Computed values

Compound	Symmetry	Case	Theory	Remark	Result	measured
orthorhombic Ge2 Hf1	Cmcm	-	DFT (PBEsol)	-	unit cell dimension a 3.784 Å; lattice parameter b 14.73 Å; c 3.760 Å; crystal density 10.26 g/cm³; mean nearest-neighbour (NN) spacing 2.672 Å; shortest interatomic distance 2.609 Å	a = 3.793 Å (polycrystal, powder X-ray diffraction, on the paper's own axes)
tetragonal Al3 Ni1 Ru1	I4mm	-	SevenNet-l3i5 (machine-learned potential)	-	lowest optical phonon frequency at Γ (imaginary shown as negative) 104.4 1/cm	-
monoclinic Bi2 Sb2 Se1 Te5	Cm	As-on-Bi substitution (site 1 of 2), substituted fraction x = 1/6	PBE+D3(BJ)	-	unit cell dimension a 7.392 Å; lattice parameter b 4.266 Å; c 19.88 Å; avg. dopant–NN distance (6 neighbors) 2.983 Å; ΔV_atom/V_atom -1.482 %	-
tetragonal Ag1 Cs1 O1	I4/mmm	neutral vacant O site, cell size N_atoms = 36	DFT (PBE)	-	average outward relaxation of the first-neighbor shell around the defect -0.043 Å; largest host-atom relaxation distance 0.188 Å	-
orthorhombic Ga1 Nb2 Rh1	Pmmm	-	DFT (PBEsol)	-	mean atomic volume 15.5 A^3/atom	-
orthorhombic As1 Nb2 P1(010) surface	Imm2	5.2 Å thick film	DFT (PBEsol)	-	workfunction 4.54 eV	-
In2Ga4As5N	Cm	-	DFT (PBE)	-	crystal density 5.356 g/cm³; mean nearest-neighbour (NN) spacing 2.361 Å; unit cell dimension a 21.19 Å; lattice parameter b 4.016 Å; c 6.538 Å; β (conventional cell) 90.34 deg	-
ZrHfSe4	I-4m2	(100) surface, 7.9 Å film	PET-OMAD-S (machine-learned potential)	-	surface energy 0.46 J/m^2	-
Ga3As2Sb	P3m1	(11-20) surface, 8.3 Å film	HSEsol	-	electron affinity (EA) 3.86 eV	-
tetragonal Al5 As1 P4	I-4	-	revTPSS	-	harmonic mean of the directional hole effective masses 0.340 m₀	-
wurtzite SnC	P6_3mc	-	PET-OMAD-S+D3(BJ) (machine-learned potential)	-	mean atomic volume 15.6 A^3/atom	-
Cs2PtCl3I3	R3m	-	SevenNet-l3i5 (machine-learned potential)	without LO-TO splitting	highest optical phonon frequency at Γ 280 1/cm	-
tetragonal O4 Si1 Sn1(100) surface	I-4	13.1 Å thick film	DFT-LDA	-	electron affinity (EA) 6.23 eV	-
orthorhombic Al14 Ni1 Pt1	Cmmm	-	r2SCAN meta-GGA	-	mean atomic volume 15.1 A^3/atom	-
monoclinic Ge2 Hf1 O8 Si1	Pm	-	r2SCAN meta-GGA	-	harmonic mean of the directional hole effective masses 1.538 m₀	-
δ-TiN(110) surface	-	6.0 Å thick film	PET-OMat-S (machine-learned potential)	-	surface energy 2.68 J/m^2	-